First-principles data

HISS run on tetragonal ZnSiN2 (I-42d), -2% biaxial strain in the (110) plane finished: calculated smallest direct gap = 5.390 eV, energy difference ΔE with respect to the unstrained lattice = 12.48 meV per atom, average in-plane stress (tensile positive) = -10.07 GPa
rVV10 run on tetragonal Sc3AgGa2 (P4/mmm) finished: DOS within ~0.2 eV of EF = 0.816 states/eV per atom
LDA run on monoclinic MgCu2SiSTe3 (Cm) finished: volume per atom = 23.9 Å³/atom
GAM run on tetragonal Li2TlSbO4 (I-42m) (remark: without LO-TO splitting) finished: top zone-centre optical mode = 696 cm⁻¹
rSCAN run on tetragonal Cs2PbCl2At2 (I4/mmm) finished: volume per atom = 45.4 Å³/atom
HSE06 run on rock salt GaTe (Fm-3m), +0.75% biaxial strain in the (001) plane finished: calculated band-gap energy = 0.00 eV [measured: unstrained GaTe (C2/m): band gap = 1.65 eV (room-temperature photoluminescence peak)]
r²SCAN run on hexagonal Zr2In (P63/mmc) (remark: without LO-TO splitting) finished: top zone-centre optical mode = 208 cm⁻¹
r²SCAN run on trigonal HfTiVN3 (P3m1), -1.6% biaxial strain in the (0001) plane finished: volume per atom = 9.8 Å³/atom
PBEsol+D3(BJ) run on orthorhombic Na2AgCl3 (Immm), -1% biaxial strain in the (001) plane finished: lowest optical phonon frequency at Γ (imaginary shown as negative) = 52.03 cm⁻¹
PBEsol run on cubic Rh2CuPb (Fm-3m) finished: volume per atom = 15.1 Å³/atom
r2SCANh run on orthorhombic GeTe (Pmn21) finished: calculated band-gap energy = 0.95 eV [measured: GeTe (distorted rock salt, R3m): band gap = 0.6 eV]
r²SCAN run on tetragonal BaAl2AgSi (I4mm) finished: formation energy from the elements = -0.33 eV/atom
PET-OMat-S (machine-learned potential) run on orthorhombic Ba2GaSi5In2 (Amm2) finished: volume per atom = 24.0 Å³/atom
r2SCAN+D3(BJ) run on rhombohedral Lu2PbCl2 (R-3m) finished: a = 4.134 angstrom, c-axis lattice parameter = 27.60 angstrom, mass per unit volume = 7.658 g/cm³, avg. NN distance rNN = 2.827 angstrom
PBEsol run on monoclinic Lu2Hf2O7 (C2/m) finished: ε(0) = 10.2
r2SCAN-L run on rhombohedral Ti2GeO (R3m) finished: calculated band-gap energy = 0.00 eV